{"formula": "monoclinic RbKLiAs", "sg": "P21/m", "xc": "r2SCAN", "mass density [g cm⁻³]": 2.682, "average nearest-neighbour interatomic distance [Å]": 2.964, "lattice parameter a [Å]": 6.336, "b-axis lattice constant [Å]": 6.052, "length of lattice vector c [Å]": 6.862, "β angle of the conventional unit cell [deg]": 103.7}
{"formula": "tetragonal ordered Ba0.8Ca0.2Te", "sg": "I4/mmm", "case": "+0.8% (110) biaxial strain", "xc": "r2SCAN", "lowest zone-center optical phonon frequency (negative if imaginary) [cm-1]": 27.02}
{"formula": "hexagonal ScPo", "sg": "P63/mmc", "experiment": "volume 26.50 Å³/atom (diffraction)", "xc": "r2SCAN", "atomic volume [Å³/atom]": 28.3}
{"formula": "cubic KTaO3", "case": "-1.2% axial strain in the [001] direction", "experiment": "unstrained KTaO3 (Pm-3m): volume 12.69 Å³/atom (298 K, diffraction)", "xc": "vdW-DF-C09", "atomic volume [Å³/atom]": 12.6}
{"formula": "orthorhombic Y2Ti3MnAl4C2", "sg": "Fmmm", "xc": "r2SCAN", "remark": "not the ground state", "magnetization M [Bohr magnetons per atom]": 0.21}
{"formula": "tetragonal ordered Cs0.5Rb0.5CaAs", "sg": "P4mm", "xc": "r2SCAN", "lowest zone-center optical phonon frequency (negative if imaginary) [cm-1]": 46.16, "relative permittivity ε_r (electronic contribution, averaged over directions)": 5.328, "direction-averaged n(0)": 2.308, "linear birefringence (e-ray index minus o-ray index)": -0.104}
{"formula": "orthorhombic Cs2HgClBr3", "sg": "Immm", "xc": "HSE06", "calculated bandgap [eV]": 2.19}
{"formula": "monoclinic ordered Mg0.5Zn0.5Se0.25Te0.75", "sg": "Cm", "xc": "r2SCAN", "atomic volume [Å³/atom]": 29.4}
{"formula": "monoclinic Zn2HfO4", "sg": "C2/m", "case": "-0.5% (010) biaxial strain", "xc": "r2SCAN", "strain-induced change in total energy [meV/atom]": 0.462, "mean in-plane normal stress in the tension-positive convention [GPa]": -1.163}
{"formula": "cubic Co4Al3Si", "sg": "Im-3m", "xc": "RPA@PBEsol", "remark": "doubtful: it includes the strain energy of another functional's geometry", "ΔH_f [eV per atom]": -0.44}
{"formula": "AlB2-type ZrB2", "sg": "P6/mmm", "case": "-1.6% axial strain in the [1-100] direction", "experiment": "unstrained ZrB2 (P6/mmm): volume 10.18 Å³/atom (diffraction)", "xc": "LAK", "atomic volume [Å³/atom]": 10.3}
{"formula": "monoclinic BaCd2Pb3S6", "sg": "C2/m", "xc": "r2SCAN", "atomic volume [Å³/atom]": 25.6}
{"formula": "monoclinic ordered InTeBr0.5I0.5", "sg": "Cm", "xc": "r2SCAN+D3(BJ)", "lowest zone-center optical phonon frequency (negative if imaginary) [cm-1]": 21.10}
{"formula": "triclinic BaCu2SiS3Se", "sg": "P1", "case": "keeping the BaCu2GeS3Se lattice", "xc": "AK13", "calculated bandgap [eV]": 2.01}
{"formula": "HfZrAg2Cu2Al2", "sg": "P-4m2", "xc": "TM", "near-Fermi-level density of states (DOS, window half-width ≈ 0.2 eV) [states/eV per atom]": 0.346}
{"formula": "rhombohedral SrCaAsI", "sg": "R3m", "xc": "r2SCAN", "remark": "without LO-TO splitting", "highest-frequency Γ mode without LO–TO splitting [cm-1]": 203}